DFT results

A neutral missing Be atom (site 3 of 5) in Be₅CdO₆ [Cm] (36-atom cell, μi = μi(pure element)) was studied in MACE-MPA-0 (machine-learned potential), where its energy of formation equals 6.83 eV. A sheet of Zr3TiSe8 [Pmm2] (1 layer) was studied in DFT (LDA) (remark: doubtful), where its electron affinity equals 5.43 eV. Mg4Zn3HgSe2Te6 [Cm] was studied in DFT-PBE, where its density ρ equals 4.743 g/cc, its average nearest-neighbor distance ⟨dNN⟩ equals 2.644 Å, its unit-cell edge length a equals 12.55 Å, its b lattice parameter equals 8.905 Å, its c-axis lattice parameter equals 8.884 Å and its ∠(a, c) of the conventional cell equals 90.07 °. Within PET-OMat-S (machine-learned potential), Ag3Cd [P63/mmc] is found to have a volume per atom of 18.6 Å³ per atom. Within DFT-PBE, InTaO4 [Cmc21] (remark: doubtful: it includes the strain energy of another functional's geometry) is found to have a ΔEf of -2.24 eV/atom. Sc3TiN4 [Pm-3m] was studied in DFT-PBEsol, where its density ρ equals 4.663 g/cc, its average nearest-neighbor distance ⟨dNN⟩ equals 2.199 Å, its unit-cell edge length a equals 4.397 Å, its Ti–neighbour distance averaged over the 6 closest atoms equals 2.199 Å and its Sc–neighbour distance averaged over the 6 closest atoms equals 2.199 Å. a LaAgCoGe₂(100) slab [I4̄m2] (d_slab = 6.3 Å) was studied in MACE-MPA-0 (machine-learned potential), where its specific surface energy equals 1.05 J m-2. a GaAl₂N₃(112̄0) slab [P3̄m1] (d_slab = 8.7 Å) was studied in HSE06@PBE, where its calculated smallest direct gap equals 1.709 eV. Experiment gives GaAl2N3 (alloy, P63mc) a band gap of 4.87 eV (film, optical transmittance and reflectance). Mn₉Ag₂IrN₃ [P3̄m1] was studied in DFT-r2SCAN, where its net magnetic moment μ equals 2.17 μB/atom. Mn substituting for Ti in Hf2TiC3 [P-3m1] (1 in 4) was studied in DFT (LDA) (remark: doubtful: it includes the strain energy of another functional's geometry), where its ΔE_sub equals 3.12 eV. A (001) film of ordered Ga₀.₂Al₀.₈ (~12 Å slab cut parallel to {311} of the cubic parent structure, with Tl occupying the outermost Al sites) was studied in DFT-PBE, where its workfunction equals 3.49 eV. Within MACE-MPA-0 (machine-learned potential), a sheet of WMoAs2I2 is found to have a ΔEf of 0.10 eV/atom. a Li₂ZnGe(110) slab [F4̄3m] (d_slab = 4.3 Å) was studied in DFT-PBE, where its workfunction equals 3.13 eV. a rutile TiO₂(110) slab (d_slab = 16.1 Å) was studied in DFT (LDA), where its electron affinity equals 6.00 eV. Experiment gives TiO2 (rutile, P42/mnm) an electron affinity of 3.9 eV (approximate). Within DFT-PBEsol, the (001) surface of Ge [Cmcm] (6.6 Å film, hydrogen-capped) is found to have a z_max − z_min of the non-H nuclei in the slab of 4.084 Å and a shortest distance between non-H atoms of 2.443 Å. Within MACE-MPA-0 (machine-learned potential), a neutral O vacancy (site 1 of 6) in MgZn5O6 [P3m1] (36-atom cell, from the pure elements) is found to have an energy of formation of 4.22 eV. Within PET-OMAD-S (machine-learned potential), B2 CsCl is found to have a volume per atom of 33.5 Å³ per atom. In the lab, CsCl (Pm-3m) shows a volume of 34.84 Å³/atom (diffraction). a PbSO₃(010) slab [P2₁/m] (d_slab = 8.1 Å) was studied in DFT (LDA), where its electron affinity equals 3.65 eV. Within PBEsol+D3(BJ), an ordered CdS₀.₅Se₀.₅(010) slab [Pmc2₁] (d_slab = 21.9 Å) is found to have an ionization potential of 5.68 eV. A sheet of MoSTe [R3m] (2 layers) was studied in r²SCAN+D3(BJ) (remark: doubtful), where its workfunction equals 3.44 eV. Within MS2, a TiPdSi₂(110) slab [Pmc2₁] (d_slab = 8.8 Å) is found to have a workfunction of 4.47 eV. Within DFT-PBEsol, a C atom occupying a N lattice site (site 1 of 2) in Ga₃N₂P [P6₃mc] (dopant: C, 25%) is found to have a density of states N(E) averaged over approximately EF ± 0.4 eV of 0.124 states/eV per atom. Within DFT-PBE, TiN is found to have a density of states N(E) averaged over approximately EF ± 0.2 eV of 0.425 states/eV per atom and a ⟨vF⟩ of 7.023 10⁵ m/s. A neutral Ga antisite on the In site (site 1 of 4) in In₄GaAs₄Sb [Cm] (30-atom supercell) was studied in DFT-HSE06, where its calculated maximum gap around the Fermi energy equals 0.319 eV and its calculated ε(lowest unoccupied) − ε(highest occupied) equals 0.319 eV. Within DFT (LDA), a HfZrC(100) slab [Pmn2₁] (d_slab = 5.0 Å) is found to have an average nearest-neighbor distance ⟨dNN⟩ of 2.156 Å, a film thickness measured between the outermost atomic centers of 3.130 Å and a shortest interatomic distance of 2.126 Å. In₂Ga₂PSb₃ [R3m] was studied in SevenNet-l3i5 (machine-learned potential), where its stiffness matrix element C44 equals 15.42 GPa, its polycrystalline Poisson's ratio ν (Hill average) equals 0.313 and its empirical Vickers hardness estimate equals 2.360 GPa. an IrSnO₄(100) slab [Cmmm] (d_slab = 10.0 Å) was studied in DFT-PBE (remark: doubtful), where its density of states N(E) averaged over approximately EF ± 0.2 eV equals 0.629 states/eV per atom, its spin polarisation in the vicinity of the Fermi level equals 7.62 % and its max. atomic spin moment ms equals 0.212 μ_B. A neutral Cd interstitial in Cd7S5Se2 [R3m] (42-atom cell, from the pure elements) was studied in DFT-PBE, where its energy of formation equals 2.15 eV. a LiMgN(101) slab [P4₂/mmc] (d_slab = 11.5 Å) was studied in DFT-PBEsol, where its specific surface energy equals 0.78 J m-2. Within DFT-PBE, a Sb atom occupying a Sn lattice site (site 1 of 3) in Au₂CuSn₃ [P3̄m1] (dopant: Sb, 16.7%) is found to have a unit-cell edge length a of 4.356 Å, a c-axis lattice parameter of 16.35 Å, an average distance from the dopant site to its 6 nearest neighbors of 2.845 Å and a lattice volume change on a per-atom basis of 0.534 %. Within DFT (LDA), ordered Rb₀.₅K₀.₅Sr₃ [P6̄m2] is found to have a ΔEf of 0.11 eV/atom. Within rVV10, a Hf atom occupying a Sb lattice site in hexagonal Ge₂Sb₂Te₅ (1 of 8 replaced) is found to have a unit-cell edge length a of 4.360 Å, a c-axis lattice parameter of 17.23 Å, an average distance from the dopant site to its 6 nearest neighbors of 2.950 Å and a lattice volume change on a per-atom basis of -0.135 %.